Calculated properties

We ran PBEsol on a neutral lithium interstitial (Li_i) in lonsdaleite silicon (48-site supercell) and found that its theoretical width of the largest electronic gap close to E_F is 0.267 eV and its theoretical highest occupied to lowest unoccupied eigenvalue gap is 0.000 eV. Experiment gives undoped Si (4-layer polytype, P63/mmc) a band gap of 1.2 eV (optical transmission).
When orthorhombic lithium thiogallate is calculated with r²SCAN, the theoretical E_g^dir is 3.571 eV. In experiments on it, the band gap is 4.15 eV (orthorhombic Pna21, single crystal, optical absorption).
We ran SevenNet-l3i5 (machine-learned potential) on a freestanding sheet of Sn3S3Te2Se (remark: doubtful: the cell and its end members may not have kept one structure) and found that its mixing enthalpy ΔH_mix with respect to SnSSe and SnSTe in the same 2D structure is 3.618 meV per atom.
We ran HSEsol on a neutral tellurium monovacancy (VTe) (next to 4 Hg) in tetragonal CdHgSTe [P-4m2, #115] (32-site supercell) and found that its theoretical width of the largest electronic gap close to E_F is 1.114 eV and its theoretical highest occupied to lowest unoccupied eigenvalue gap is 1.114 eV.
We ran BLYP on the C54 titanium disilicide(010) surface [Fddd, #70] (10.2 Å thick film) (remark: doubtful: it includes the strain energy of another functional's geometry) and found that its surface energy is 1.25 J/m^2.
When NaAgLi2S2 [P-4m2] is calculated with PBE+D3(BJ), the mean atomic volume is 17.8 Å³ per atom.
When a neutral tellurium-on-molybdenum antisite (TeMo) (next to 2 Mo, 1 Se and 5 Te) in a sheet of Mo4SSeTe6 (supercell size: 24 atoms, reference: pure elements) is calculated with PET-OMat-S (machine-learned potential), the E_form is 2.87 eV.
We ran PBE on the (0001) facet of tistarite (titanium(III) oxide) (9.3 Å thick film) and found that its WF is 3.21 eV. When Ti2O3 (R-3c) is measured, the work function is 3.9 eV (single crystal, (10-12) face, UHV cleaved).